[LDA] spinel ZnIn2O4 (Fd-3m), +2% uniaxial strain along [111]: electron effective mass = 0.16 m0
[revPBE] orthorhombic ordered Hf0.25Ti0.75O2 (C222), +2.25% uniaxial strain along [100] (remark: doubtful): hole eff. mass (directional harmonic avg.) = 2.283 m0
[PBE+U] monoclinic AgF8V2 (P21/c): maximum local spin moment = 1.650 Bohr magnetons
[PBE] orthorhombic Ir2O8RuW (Cmmm), -2% biaxial strain in the (100) plane: lattice constant a = 6.575 angstrom, b-axis lattice constant = 6.508 angstrom, c-axis lattice parameter = 6.066 angstrom, mass density = 10.20 g/cm³, mean nearest-neighbour distance = 1.950 angstrom, smallest first-neighbour distance of iridium = 1.967 angstrom
[PBEsol] rhombohedral ordered Ba0.5Sr0.5TiO3 (R3m), +2% biaxial strain in the (0001) plane: lattice constant a = 5.685 angstrom, c-axis lattice parameter = 13.57 angstrom, mass density = 5.465 g/cm³, mean nearest-neighbour distance = 2.057 angstrom, smallest first-neighbour distance of strontium = 2.690 angstrom, longest Sr bond length in the first coordination shell = 2.902 angstrom
[PBEsol] Sr2HfSnO6 (P4/mmm): formation energy from the elements = -2.90 eV atom⁻¹
[optB88-vdW] WS2 (P63/mmc), +1.2% biaxial strain in the (0001) plane: V/N = 18.8 A^3/atom [lab value: unstrained WS2 (P63/mmc): volume 17.68 Å³/atom (diffraction)]
[r2SCAN+D4] rhombohedral AlGaNP (R3m), at 10 GPa: V/N = 14.0 A^3/atom
[SevenNet-0 (machine-learned potential)] rhombohedral BiLa2O6Ru (R3) (remark: without LO-TO splitting): ω_max(Γ) = 470 cm⁻¹
[PBEsol] Nb8N5 (P4/mmm): V/N = 12.4 A^3/atom
[PBE+U] hexagonal ordered Ba0.5Sr0.5VO3 (P63/mmc): V/N = 13.1 A^3/atom
[HSE06@PBE] Mo2S3Se (P3m1), +1.2% uniaxial strain along [1-100]: calculated direct gap Eg,dir = 1.885 eV
[HSE06@PBE] monoclinic ordered Ga2Se1.5Te1.5 (C2): calculated direct gap Eg,dir = 1.172 eV
[vdW-DF-C09] trigonal H2NiO2 (P-3m1), +0.75% biaxial strain in the (0001) plane: net magnetic moment μ = 0.40 μB per atom
[PBE] monoclinic InN2Y (C2/m): electron effective mass = 0.08 m0
[PBE0@PBE] willemite-II N4Si3, +3% biaxial strain in the (111) plane: calculated energy gap = 5.64 eV [lab value: unstrained N4Si3 (amorphous): band gap 4.8 eV (photoelectron spectroscopy)]